DFT (r2SCAN) run on Heusler MgNi2In, (001)-plane biaxial strain: -1.5% finished: density of states at the Fermi level = 0.601 states/eV per atom, mean Fermi velocity = 5.846 10⁵ m/s
WC run on PtNiCu2 (C2/m), under an applied pressure of 1.5 GPa finished: density of states at the Fermi level = 0.587 states/eV per atom, mean Fermi velocity = 4.595 10⁵ m/s
WC run on fcc Al finished: density of states at the Fermi level = 0.416 states/eV per atom, mean Fermi velocity = 14.38 10⁵ m/s, shear modulus (Hill average) = 31.02 GPa, Young's modulus (Hill average) = 82.66 GPa, elastic constant C11 = 116.9 GPa, elastic constant C12 = 64.96 GPa; vs experiment: shear modulus = 25 GPa, Young's modulus = 70 GPa (thin rod), C11 = 106.8 GPa (single crystal, 300 K), C12 = 61.3 GPa (cubic, single crystal, 298 K)
DFT (PBE) run on Fe2Co2PdPtMnNi (R3m), under an applied pressure of 3 GPa finished: density of states at the Fermi level = 1.193 states/eV per atom, spin polarisation near the Fermi level = -65.61 %, largest spin moment on one atom = 3.305 μB
DFT (PBEsol) run on SrPd5 (P6/mmm), on the lattice of SrCu5 (remark: doubtful) finished: density of states at the Fermi level = 0.734 states/eV per atom
DFT (PBEsol) run on Ni2AgSn (Fm-3m), (111)-plane biaxial strain: +0.8% finished: density of states at the Fermi level = 0.555 states/eV per atom, mean Fermi velocity = 6.294 10⁵ m/s, energy relative to the unstrained cell = 1.606 meV/atom, mean in-plane stress, positive in tension = 2.245 GPa
DFT (PBE) run on Tl2TaNbS5O (Pmmm), under an applied pressure of 1 GPa (remark: doubtful) finished: density of states at the Fermi level = 0.214 states/eV per atom
r2SCAN+rVV10 run on cubic SrRuO3, under an applied pressure of 5 GPa (remark: doubtful: the run may have ended in a false, metastable or unconverged electronic or spin state) finished: density of states at the Fermi level = 1.149 states/eV per atom, largest spin moment on one atom = 0.000 μB; vs experiment: SrRuO3 (Pnma) at ambient pressure: ordered moment = 1.4 μB (for Ru, neutron powder diffraction)
DFT (PBEsol) run on rock-salt ScP (Fm-3m) finished: density of states at the Fermi level = 0.126 states/eV per atom
DFT (LDA) run on CrReO6 (P4/mmm), under an applied pressure of 10 GPa finished: density of states at the Fermi level = 0.296 states/eV per atom
rev-vdW-DF2 run on ReTe2 (R3m), under an applied pressure of 1.5 GPa finished: density of states at the Fermi level = 0.851 states/eV per atom, mean Fermi velocity = 2.404 10⁵ m/s
WC run on CoFe (Cmm2), (010)-plane biaxial strain: +1.5% finished: density of states at the Fermi level = 1.004 states/eV per atom, spin polarisation near the Fermi level = -65.34 %, largest spin moment on one atom = 2.578 μB; vs experiment: unstrained CoFe (Pm-3m): ordered moment = 2.9 μB (for Fe)
DFT (r2SCAN) run on Ni2AlAs (Pmn21) (remark: doubtful) finished: density of states at the Fermi level = 0.317 states/eV per atom
DFT (PBEsol) run on ordered Ta0.5Nb0.5N (P3m1) finished: density of states at the Fermi level = 0.252 states/eV per atom, mean Fermi velocity = 3.207 10⁵ m/s
DFT (r2SCAN) run on Ba2BiVO6 (Pm) finished: density of states at the Fermi level = 0.205 states/eV per atom, spin polarisation near the Fermi level = 73.44 %, largest spin moment on one atom = 0.386 μB
DFT (PBE) run on Cu (Fm-3m) finished: density of states at the Fermi level = 0.294 states/eV per atom, mean Fermi velocity = 11.29 10⁵ m/s
DFT (LDA) run on Sr2HfNbO6 (I4/m) finished: density of states at the Fermi level = 0.230 states/eV per atom
PW91 run on rock salt InN (Fm-3m), shear strain of +0.75% between the [110] and [001] directions finished: density of states at the Fermi level = 0.013 states/eV per atom, energy relative to the unstrained cell = 0.265 meV/atom, shear stress = 0.872 GPa
DFT (r2SCAN) run on ordered Ta0.5Nb0.5C (P-6m2), (10-10)-plane biaxial strain: +2.25% finished: density of states at the Fermi level = 0.797 states/eV per atom, mean Fermi velocity = 3.698 10⁵ m/s
TPSS run on HfZr2CN2 (P3m1), at 6 GPa finished: density of states at the Fermi level = 0.304 states/eV per atom
DFT (LDA) run on TaSiGe2 (P3m1) finished: density of states at the Fermi level = 0.835 states/eV per atom, mean Fermi velocity = 2.329 10⁵ m/s
DFT (PBE) run on RbYCr2O6 (P4/mmm), -3.6% uniaxial strain along [100] finished: density of states at the Fermi level = 0.498 states/eV per atom, spin polarisation near the Fermi level = 100 %, largest spin moment on one atom = 1.610 μB, energy relative to the unstrained cell = 9.690 meV/atom, uniaxial stress, positive in tension = -6.962 GPa
DFT (PBE) run on Cr3Si (Pm-3n) finished: density of states at the Fermi level = 0.724 states/eV per atom, shear modulus (Hill average) = 155.9 GPa, Young's modulus (Hill average) = 386.2 GPa, elastic constant C11 = 481.3 GPa, elastic constant C12 = 129.1 GPa, elastic constant C44 = 143.7 GPa; vs experiment: shear modulus = 137 GPa, Young's modulus = 342 GPa (single crystal, Voigt-Reuss mean of ultrasonic elastic constants), C11 = 416 GPa, C12 = 98.7 GPa, C44 = 129 GPa
DFT (r2SCAN) run on PbSiGe2 (P3m1), +1.5% (0001) biaxial strain, out-of-plane dimension fixed finished: density of states at the Fermi level = 0.200 states/eV per atom